Computed values

ordered Mg0.75Zn0.25Te [P-43m] by G0W0 from r2SCAN => quasi-particle gap from single-shot GW 3.49 eV
Nb3Sr5O12F [P63/m] by G0W0 from r2SCAN => quasi-particle gap from single-shot GW 6.75 eV
Sc2Sr3O6 [R-3c] by G0W0 from r2SCAN => quasi-particle gap from single-shot GW 6.06 eV
Ca2Ti3O8 [C2/m] by G0W0 from r2SCAN => quasi-particle gap from single-shot GW 4.90 eV
RbGe3As3 [Pnma] by G0W0 from r2SCAN => quasi-particle gap from single-shot GW 1.36 eV
ScY5N6 [C2/m] by G0W0 from r2SCAN => quasi-particle gap from single-shot GW 1.12 eV
SnB2O3F2 [P31m] by G0W0 from r2SCAN => quasi-particle gap from single-shot GW 7.27 eV [experiment: band gap 5.1 eV (powder, UV-vis reflectance)]
SnCaSr [Pnma], against: InP by G0W0 from r2SCAN => quasi-particle gap from single-shot GW 0.76 eV